WHf2N (space group No. 71) was studied in LDA, where its DOS within ~0.2 eV of E_F equals 0.573 states/eV per atom and its average v_F equals 3.363 10⁵ m/s.

NiPtSi4 (space group No. 166) was studied in OFR2, where its DOS within ~0.2 eV of E_F equals 0.319 states/eV per atom.

In5Ge (space group No. 65) (on the lattice of In5Sn) was studied in r2SCAN, where its DOS within ~0.2 eV of E_F equals 0.472 states/eV per atom.

FeV2 (space group No. 164) was studied in LDA, where its DOS within ~0.2 eV of E_F equals 0.613 states/eV per atom.

Within AM05, Cu (space group Fm-3m) (+1% uniaxial strain along [001]) is found to have a DOS within ~0.2 eV of E_F of 0.295 states/eV per atom, an average v_F of 10.99 10⁵ m/s, an orientationally averaged unscreened plasma frequency of 9.124 eV, an intraband plasma energy for polarisation parallel to the basal plane of 9.125 eV, an ω_p ∥ c of 9.123 eV and a ρ_0λ averaged over transport directions of 6.531 10⁻¹⁶ Ω m². As measured, unstrained Cu (Fm-3m) has a plasma energy of 9.3 eV (bulk), a plasma energy of 8.8 eV (Drude fit to optical data) and a plasma energy of 9.04 eV (unscreened Drude value).

Within HSE06, AlRu2Si (space group No. 225) (+1% uniaxial strain along [110]) is found to have a DOS within ~0.2 eV of E_F of 0.216 states/eV per atom, an average v_F of 10.44 10⁵ m/s, an elastic strain energy of 1.098 meV per atom and a uniaxial stress (+ tensile, − compressive) of 3.068 GPa.

WCsBr6 (space group No. 166) (+3% biaxial strain in the (0001) plane) was studied in AM05, where its DOS within ~0.2 eV of E_F equals 1.399 states/eV per atom.

Sn2Rh (space group No. 140) was studied in LDA, where its DOS within ~0.2 eV of E_F equals 0.387 states/eV per atom.

SnHgSr (space group No. 186) (+2% uniaxial strain along [0001]) was studied in LDA, where its DOS within ~0.2 eV of E_F equals 0.142 states/eV per atom, its elastic strain energy equals 1.643 meV per atom and its uniaxial stress (+ tensile, − compressive) equals 0.951 GPa.

Within r2SCAN+SOC, Zr2BC (space group No. 38) is found to have a DOS within ~0.2 eV of E_F of 0.380 states/eV per atom and an average v_F of 4.574 10⁵ m/s.

Within vdW-DF2, HfCu3S4 (space group P-43m) (on the lattice of HfAg3S4) is found to have a DOS within ~0.2 eV of E_F of 1.091 states/eV per atom.

MoPt2Au (space group P4/mmm) (on the lattice of MoPt2Cu) was studied in OFR2, where its DOS within ~0.2 eV of E_F equals 0.518 states/eV per atom and its average v_F equals 5.376 10⁵ m/s.

Within HSE06, Al4Pt2MoTi (space group No. 47) is found to have a DOS within ~0.2 eV of E_F of 0.437 states/eV per atom.

Tl2SrSb2 (space group No. 166) was studied in PBEsol, where its DOS within ~0.2 eV of E_F equals 0.151 states/eV per atom.

PbSnIn8 (space group No. 12) (-1.6% biaxial strain in the (010) plane) was studied in vdW-DF, where its DOS within ~0.2 eV of E_F equals 0.432 states/eV per atom.

Within HSE06, AlZnAu4Zr2 (space group No. 164) is found to have a DOS within ~0.2 eV of E_F of 0.289 states/eV per atom.